DFT results

rhombohedral Hf$_{4}$CN$_{3}$ in R$\bar{3}$m | r2SCAN | unit cell dimension a: 3.215 Å | lattice parameter c: 31.47 Å
In2Ga2Se3Te in R3m, neutral Te-on-Se antisite (site 3 of 3), 32-atom cell | PBE+D3(BJ) | calculated energy of the lowest unoccupied state relative to the highest occupied state: 0.091 eV
monoclinic ZrPtS$_{2}$Se$_{2}$ in Pm | r2SCAN+D3(BJ) | enthalpy of formation: -1.01 eV atom⁻¹
orthorhombic germanium monosulfide, Al$_\text{Ge}$ center, 12.5% Al | rev-vdW-DF2 | calculated largest gap near E$_{F}$: 0.327 eV | calculated energy of the lowest unoccupied state relative to the highest occupied state: 0.000 eV [experimental value: undoped GeS (B16, Pnma): band gap = 1.77 eV]
(11$\bar{2}$0) rhombohedral AuGaSeTe surface in R3m, 8.6 Å film | rVV10 (remark: doubtful: it includes the strain energy of another functional's geometry) | surface energy: 0.23 J/m^2
hexagonal Pt$_{2}$CdSn in P$\bar{6}$m2, v$_\text{Sn}$ (q = 0) center, 32-atom cell, from the pure elements | LAK (remark: doubtful: it includes the strain energy of another functional's geometry) | E$_{form}$: 1.91 eV
(11$\bar{2}$0) trigonal MgHgZnS$_{3}$ surface in P3m1, 6.0 Å film | PBEsol | ionization potential: 5.92 eV
monoclinic AgCl4In in C2/m | HSE06 | calculated E$_{g}$ (direct): 3.321 eV
K in Im-3m, (111) surface, 21.4 Å film | PBE | mean nearest-neighbor separation: 4.468 Å | height difference between the highest and lowest nuclei in the film: 19.37 Å | smallest interatomic separation: 4.451 Å
(11$\bar{2}$0) rhombohedral potassium yttrium tetrafluoride surface in R$\bar{3}$m, 10.1 Å film | PBE | EA: 1.26 eV
zincblende silicon carbide | PET-MAD-S 1.6 (machine-learned potential) | volume per atom: 10.3 Å³ per atom [experimental value: volume = 10.35 Å³/atom (diffraction)]
(001) monoclinic GeSiO$_{4}$ surface in P2$_{1}$/c, 9.4 Å film | HSE06@PBE | EA: 4.05 eV
Cd6Zn3HgSe2Te8 in C2 | PBE (remark: doubtful: it relaxed to a cell whose proportions differ from the given one's by over 8%) | volume per atom: 32.9 Å³ per atom
(010) eta2-AlCu surface, 8.0 Å film | r2SCAN | calculated electronic band gap: 0.00 eV [experimental value: bulk AlCu (C2/m): band gap = 0 eV (metallic, no gap)]
orthorhombic In$_{3}$SbAs$_{2}$ in Cmc2$_{1}$ | PBEsol | volumetric mass density: 5.646 g/cm³ | mean nearest-neighbor separation: 2.668 Å | unit cell dimension a: 13.18 Å | lattice constant b: 7.605 Å | lattice parameter c: 7.231 Å | average distance d$_{avg}$ from Sb to the 4 nearest atoms: 2.814 Å
TiTaSi2 in P-6m2, (010) surface, 7.3 Å film | r2SCAN | N(E) within ~0.2 eV of E$_{F}$: 0.720 states/eV per atom
rhombohedral CdSnPAs in R3m | PET-OMAD-S (machine-learned potential) | Voigt–Reuss–Hill shear modulus: 14.96 GPa | Young's modulus E in the Hill approximation: 41.19 GPa | C$_{11}$: 77.04 GPa | C$_{12}$: 52.97 GPa | C$_{13}$: 38.51 GPa | C$_{33}$: 88.29 GPa
GaAl5N6 in Cm, Sn substituting for Al (site 2 of 5), 1 in 10 | PBE | unit cell dimension a: 16.57 Å | lattice constant b: 3.175 Å | lattice parameter c: 5.167 Å | mean distance between the dopant and its 4 nearest neighbours: 2.160 Å | ΔV/V (per-atom volumes): 4.673 %
HfSeS, 2D sheet | HSEsol | calculated electronic band gap: 1.53 eV
CaCdF4 in R-3m, Au substituting for Ca, 1 in 4 | WC | cell spin magnetic moment: 1 μB | largest local magnetic moment (spin contribution): 0.598 μB
cubic Si$_{5}$Ge$_{3}$ in P$\bar{4}$3m, Ga$_\text{Si}$ center (next to 3 Ge and 1 Si), 1 in 20 | PBEsol (remark: doubtful) | energy of substitution: 0.24 eV
monoclinic Co$_{2}$GeSi in P2$_{1}$ | PBE (remark: doubtful: it includes the strain energy of another functional's geometry) | enthalpy of formation: -0.34 eV atom⁻¹
monoclinic In$_{2}$Ga$_{3}$As$_{3}$Sb$_{2}$ in Cm, Sb$_\text{In}$ (q = 0) center (next to 1 As and 3 Sb), 30-atom cell | PBEsol (remark: doubtful) | cell spin magnetic moment: 0.445 μB | largest local magnetic moment (spin contribution): 0.072 μB
triclinic La$_{4}$Sc$_{3}$InO$_{12}$ in P$\bar{1}$ | PBEsol (remark: doubtful) | harmonic average of the effective mass of holes over crystal directions: 1.341 m0